- GeSi2O6 (C222), -1.2% (001) biaxial strain: rigid-ion Morse (force field) atomic volume 14.7 A^3/atom
- Cs3NiCl5 (I4/mcm): DFT-PBEsol atomic volume 33.2 A^3/atom
- SnSi3O8 (C2), at 6 GPa: MACE-MPA-0 (machine-learned potential) atomic volume 12.8 A^3/atom
- HfVPtSe6 (P3m1), +2% (11-20) biaxial strain: PBE+D3(BJ) atomic volume 22.0 A^3/atom
- Al4N3F3 (C2), -2% (001) biaxial strain: DFT-r2SCAN atomic volume 9.4 A^3/atom
- InGaO3 (R32), -1.2% (0001) biaxial strain: RPBE atomic volume 12.0 A^3/atom; vs measured: unstrained InGaO3 (P63/mmc): volume = 11.42 Å³/atom (diffraction)
- RhCo (R-3m): PET-OMat-S (machine-learned potential) atomic volume 12.7 A^3/atom
- FePtPdNi (Pmmm), +2% uniaxial deformation along [001]: DFT-PBE atomic volume 13.8 A^3/atom
- Ni2CuSn (P3m1): MACE-MPA-0 (machine-learned potential) atomic volume 13.4 A^3/atom; vs measured: Ni2CuSn (Fm-3m): volume = 13.05 Å³/atom (diffraction)
- Cd4S2SeTe (P3m1): SevenNet-0+D3(BJ) (machine-learned potential) atomic volume 28.3 A^3/atom
- 21R-silicon carbide, +1.5% (11-20) biaxial strain: PBE+D3 atomic volume 10.8 A^3/atom; vs measured: unstrained SiC (P3m1): volume = 10.34 Å³/atom (diffraction)
- ordered AlAs0.5Sb0.5 (R3m), +2% (11-20) biaxial strain: PET-OMAD-S (machine-learned potential) atomic volume 26.7 A^3/atom
- LaBiIn2O6 (P-3m1): PBE+D3 atomic volume 15.7 A^3/atom
- FePI (Pmn2_1), -2% uniaxial deformation along [010]: MACE-MPA-0 (machine-learned potential) (remark: doubtful: it relaxed to a cell whose proportions differ from the given one's by over 8%) atomic volume 19.4 A^3/atom
- Ga2AlP2As (P3m1): DFT-PBE atomic volume 22.0 A^3/atom
- vanadium nitride (VN) (P6_3/mmc), +1% (0001) biaxial strain: DFT-PBE atomic volume 8.8 A^3/atom; vs measured: unstrained VN (Fm-3m): volume = 8.77 Å³/atom (diffraction)
- antifluorite sodium oxide, +2.4% (110) biaxial strain: DFT-PBE atomic volume 15.2 A^3/atom; vs measured: unstrained Na2O (Fm-3m): volume = 14.25 Å³/atom (diffraction)
- TaTi2C2Si (P-6m2): PET-OMat-S (machine-learned potential) atomic volume 12.4 A^3/atom
- Cs2SnPbCl6 (P4/mmm), under an applied pressure of 8 GPa: PET-MAD-S 1.6 (machine-learned potential) atomic volume 28.9 A^3/atom
- Ti2GeO (Cmmm): MACE-MPA-0 (machine-learned potential) (remark: doubtful: it relaxed to a cell whose proportions differ from the given one's by over 8%) atomic volume 15.2 A^3/atom
- Na2SrGeS4 (I-42m): DFT-PBEsol atomic volume 23.6 A^3/atom; vs measured: Na2SrGeS4 (R3c): volume = 23.15 Å³/atom (296 K, diffraction)
- Al2GaP2As (P3m1): PET-OMAD-S (machine-learned potential) atomic volume 21.1 A^3/atom
- Hf5N5O2 (C2/m): SevenNet-0 (machine-learned potential) atomic volume 11.7 A^3/atom
- ordered W0.5Mo0.5O3 (P42_12): DFT-PBEsol atomic volume 13.5 A^3/atom
- ordered GeS0.5Se0.5 (Pm): r2SCAN+rVV10 atomic volume 22.5 A^3/atom
- Ba2TaRuO6 (P4/mmm): MACE-MPA-0 (machine-learned potential) atomic volume 14.0 A^3/atom
- ordered W0.5Mo0.5S2 (P-6m2), +0.75% (0001) biaxial strain: r2SCAN+rVV10 atomic volume 18.3 A^3/atom
- Co2Pt3Si10 (I4/mmm), under an applied pressure of 6 GPa: DFT-PBEsol atomic volume 14.0 A^3/atom
- MgZn4O5 (C2/m), -1% biaxial strain in the (001) plane: rigid-ion Morse (force field) atomic volume 9.0 A^3/atom
- FeMnPtNi (P2/m): DFT-PBEsol (remark: not the ground state) atomic volume 12.2 A^3/atom
- phosphorus trioxide (P2O3) (Pccn): PET-OMAD-S+D3(BJ) (machine-learned potential) (remark: doubtful: it relaxed to a cell whose proportions differ from the given one's by over 8%) atomic volume 12.9 A^3/atom; vs measured: P2O3 (P21/m): volume = 16.60 Å³/atom (diffraction)
- Sr2ZrPbO6 (Amm2), under an applied pressure of 2 GPa: DFT-PBEsol atomic volume 14.5 A^3/atom